| Formula | Space group | Method | Shear elastic modulus [GPa] | Elastic modulus (E) [GPa] | expt. |
|---|---|---|---|---|---|
| ReB2-type RuB₂ | - | r2SCAN meta-GGA | 191 | 476 | RuB2 (Pmmn): Young's modulus 366 GPa (polycrystal, nanoindentation) |
| Rh₂₀As₃P₈ | P4/mmm, #123 | r2SCAN meta-GGA | 67 | 180 | - |
| HfBaN₂ | P4/nmm, #129 | GGA-PBEsol | 42 | 113 | - |
| SnIn₂Ni₂ | P3m1, #156 | r2SCAN meta-GGA | 52 | 134 | - |
| Tl2Ca2Te3 | R-3m | r2SCAN+rVV10 | 18 | 46 | - |
| SnIn₂MgAs₄ | I4̄2m, #121 | r2SCAN+rVV10 | 26 | 69 | - |
| Fe₂Ca₂N₃ | C2/m, #12 | r2SCAN meta-GGA | 56 | 144 | - |
| Bi₃Pt₂Br₂ | R3̄m, #166 | r2SCAN+D4 | 8 | 22 | - |
| SnIr₂As₄Te | Pnnm, #58 | r2SCAN meta-GGA | 75 | 187 | - |
| AlRu₂Si | P4/mmm, #123 | r2SCAN meta-GGA | 135 | 344 | - |
| Th4MnFe3Si4 | P-42m | r2SCAN meta-GGA | 51 | 126 | - |
| Al₂Zn₂MgTe₆ | C2, #5 | r2SCAN+rVV10 | 19 | 49 | - |
| Sc₄ZnCuSr₄Ba₂LiO₁₀Te₄ | C222, #21 | r2SCAN meta-GGA | 51 | 126 | - |
| NiY₂Ge₃ | Fddd, #70 | r2SCAN meta-GGA | 64 | 157 | - |
| Ga₇Te₁₀ | R32, #155 | r2SCAN+rVV10 | 18 | 43 | - |
| VMn₈Si₁₅O₄₀ | P1̄, #2 | r2SCAN+U | 82 | 208 | - |